Simulation summary

* tetragonal AgGaS2 (110), t_film = 8.2 Å: DFT-PBEsol electron affinity 4.43 eV
* wurtzite CdS (10-10), t_film = 10.7 Å: DFT-PBEsol electron affinity 4.50 eV; vs experimental value: CdS (P63mc): electron affinity = 4.5 eV (approximate value)
* MgSnO2 [P21/m], (010) surface, 3.5 Å film: DFT (LDA) electron affinity 3.33 eV
* low quartz (SiO2), (0001) surface plane, t_film = 5.5 Å: DFT-PBE calculated minimum direct band gap 4.034 eV; vs experimental value: bulk SiO2 (P42/mnm): optical gap = 8.75 eV (single crystal, 290 K, optical absorption threshold)
* MgZnHg2Te4 [I-4]: SevenNet-l3i5 (machine-learned potential) average volume per atom 34.4 Å3/atom
* TiMoS4 [Cm, monoclinic], two-dimensional structure, 2-layer: PBE+D3(BJ) D(E) averaged from about 0.2 eV below to about 0.2 eV above E_F 0.546 states/eV per atom
* C [Fd-3m]: DFT (LDA) polycrystalline longitudinal sound velocity 18.20 km s⁻¹, polycrystalline transverse sound velocity 12.34 km s⁻¹, Debye temperature Θ_D from the average sound velocity 2268 K; vs experimental value: longitudinal speed of sound = 18.108 km/s (cubic, 298 K, quasi-isotropic), transverse speed of sound = 12.304 km/s (cubic, 0 K), Debye temperature = 2240 K (diamond)
* RuIr [P-3m1]: DFT-r2SCAN ΔE_f -0.02 eV per atom
* wurtzite AlN [P63mc]: DFT-PBE average volume per atom 10.6 Å3/atom; vs experimental value: volume = 10.43 Å³/atom (diffraction)
* Si2GeN4 [I-42d]: DFT-PBE relative permittivity ε_r (electronic contribution, averaged over directions) 5.049, n_avg (long-wavelength limit, mean over directions) 2.247, optical anisotropy Δn (n_e − n_o) 0.001
* TaW2 (001) [Fmmm, orthorhombic], t_film = 20.2 Å: DFT-PBE (remark: doubtful: it includes the strain energy of another functional's geometry) specific surface energy 3.24 J m⁻²
* BiSbI6 [P312, trigonal], two-dimensional structure, 2-layer: r²SCAN+D3(BJ) ionization potential (IP) 6.35 eV
* Ge3SSeTe [Cm, monoclinic], point defect Te_S^{0}, (11-20) biaxial strain ε = -1.5%, 24-atom cell, relative to the pure elements: PET-OMat-S (machine-learned potential) defect formation energy 0.40 eV
* rock-salt LiCl [Fm-3m], neutral H interstitial, 32-atom cell, Li-rich: SevenNet-0 (machine-learned potential) defect formation energy 2.13 eV
* InAlCTe (11-20) [R3m, rhombohedral], t_film = 7.1 Å: DFT-PBE ionization potential (IP) 4.58 eV
* WMoSe2S2 [P3m1, trigonal], point defect Br_Se (next to 3 W), 1/8 substitution: PBE+D3(BJ) calculated widest gap in the density of states around E_F 0.381 eV, calculated gap between the highest occupied and lowest unoccupied levels 0.000 eV; vs experimental value: WMoSe2S2 (alloy, P63/mmc): optical gap = 1.74 eV (nanostructure, UV-Vis absorbance)
* MgZnSe2 [P4/mmm, tetragonal], point defect As_Se (next to 4 Mg and 2 Zn), 1/16 substitution: DFT-PBE D(E) averaged from about 0.4 eV below to about 0.4 eV above E_F 0.225 states/eV per atom
* Pb3Si2C3, two-dimensional structure: DFT-r2SCAN D(E) averaged from about 0.4 eV below to about 0.4 eV above E_F 0.194 states/eV per atom
* NaLiCl2 [P4/mmm, tetragonal]: PET-MAD-S 1.6+D3(BJ) (machine-learned potential) (remark: doubtful: the cell and its end members may not have kept one structure) mixing enthalpy with respect to Fm-3m NaCl and Fm-3m LiCl 35.00 meV atom⁻¹
* 2H-VS2 [P63/mmc], sheet, 1 layer: DFT (LDA) (remark: doubtful: it includes the strain energy of another functional's geometry) ΔE_f -1.06 eV per atom
* Mg2ZnO3 (010) [Immm, orthorhombic], t_film = 6.4 Å: PBE0@PBE ionization potential (IP) 6.83 eV
* Fe2CoNi2 [Cm]: MEAM (force field) compression modulus 192 GPa
* MgHgS2 [P-4m2, tetragonal], point defect V_S^{0}, relative to the pure elements, supercell of 32 atoms: PET-MAD-S 1.6 (machine-learned potential) defect formation energy 2.35 eV
* TiIrO4 (100) [Cmmm, orthorhombic], t_film = 12.8 Å: DFT-PBE (remark: doubtful: it includes the strain energy of another functional's geometry) specific surface energy 1.25 J m⁻²